Calculated properties

Within DFT-r2SCAN, WRe2Al (space group Fm-3m) is found to have a calculated band gap of 0.00 eV.

Within DFT-HSE06, TiBi2O5 (space group Cmc21) (carriers: electrons) is found to have an electron mass in HSE06, in the lightest direction of 0.49 mₑ, an electron mass in HSE06, in the heaviest direction of 0.78 mₑ, an assured density-of-states mass of the electrons in HSE06 of 0.53 mₑ, a complexity factor of the electrons in HSE06 of 0.9, an assured complexity factor of the electrons in HSE06 of 0.9 and a least vertical distance from the electrons' band to the next, near its edge, in HSE06 of 0.63 eV.

Within r2SCAN+rVV10, In2CaSe4 (space group Cccm) is found to have a density of 5.08 g/cm³, an energy above competing phases of 24 meV/atom and a cohesive energy of 3.74 eV/atom.

Within DFT-r2SCAN, BeZr3B3N (space group R3m) is found to have a calculated band gap of 0.00 eV.

Within Boltzmann equation in r2SCAN, delafossite GaCuO2 (temperature: 300) is found to have a mean lattice thermal conductivity in r2SCAN at 300 K of 29.5 W/(m K), a lattice thermal conductivity in its worst direction at 300 K by the Boltzmann equation in r2SCAN of 23.28 W/(m K), a ratio of the best direction's lattice thermal conductivity to the worst's at 300 K by the Boltzmann equation in r2SCAN of 1.80, a mean width of the phonons, as a share of their frequency, at 300 K by the Boltzmann equation in r2SCAN of 1.70 % and a share of the lattice thermal conductivity that is tunnelling between modes at 300 K by the Boltzmann equation in r2SCAN of 0.48 %.

Within r2SCAN with the gap of HSE06, with independent particles, Ir8Bi3Sb5Se6S2 (space group R3) is found to have a film's extinction coefficient k at 365 nm of 2.47 and a film's refractive index n at 365 nm of 4.02.

Within DFT-HSE06, Sc3InS6 (space group R3) is found to have an energy of formation of -1.74 eV/atom.

RhCr3Bi4O12 (space group R3) was studied in r2SCAN+U, where its largest atomic moment equals 2.41 μB, its magnetisation equals 0.14 T and its lead of parallel spins over the best other order equals -9 meV per magnetic atom.

RuSrO3 (space group C2/c) was studied in DFT-r2SCAN, where its volume equals 12.5 Å³/atom. As measured, RuSrO3 (Pnma) has a volume of 12.08 Å³/atom (diffraction).

Within DFT-r2SCAN, the (211) surface of Nb4NiGe (space group I422) (no spin) is found to have a surface energy of 2.39 J/m2.

spinel Ga2MgO4 (temperature: 300) was studied in DFT-r2SCAN, where its lattice thermal conductivity in its best direction at 300 K by the Boltzmann equation in r2SCAN equals 22.45 W/(m K), its mean lattice thermal conductivity with one isotope of each element at 300 K by the Boltzmann equation in r2SCAN equals 22.74 W/(m K), its share of the heat-carrying phonons' scattering that is by four-phonon collisions at 300 K by the Boltzmann equation in r2SCAN equals 2.9 %, its free path beyond which half of the heat is carried at 300 K by the Boltzmann equation in r2SCAN equals 151.2 nm, its lattice thermal conductivity along a at 300 K by the Boltzmann equation in r2SCAN equals 22.45 W/(m K) and its lattice thermal conductivity along b at 300 K by the Boltzmann equation in r2SCAN equals 22.45 W/(m K). In experiments on it, the thermal conductivity is 16.26 W/(m K) (spinel, single crystal, 298 K).

ScYTe3Se (space group P-1) (temperature: 600, bands: hse06, carriers: electrons, doping: 19) was studied in r2SCAN's bands fitted to HSE06's (with spin-orbit coupling), where its band gap of the bands used, in HSE06 with spin-orbit coupling equals 0.72 eV.

Zr4Si7(1 1 5) surface (space group P-4m2) was studied in DFT-r2SCAN, where its surface energy equals 1.62 J/m2.

HgAg2GeS4(0 0 1) surface (space group I-42m) was studied in DFT-r2SCAN, where its ionization energy equals 5.32 eV.

Ti3Se4 (space group P63/m) was studied in r2SCAN+D4 (remark: the magnetic order is undecided), where its largest atomic moment equals 0.24 μB, its magnetisation equals 0.00 T, its size of the spin polarisation at Fermi level equals 3 % and its lead of parallel spins over the best other order equals 0.0 meV per magnetic atom.

Within DFT-r2SCAN, VCuLi2S4 (space group Pma2) is found to have a density of 2.28 g/cm³, an energy above competing phases of 5 meV/atom and a cohesive energy of 4.02 eV/atom.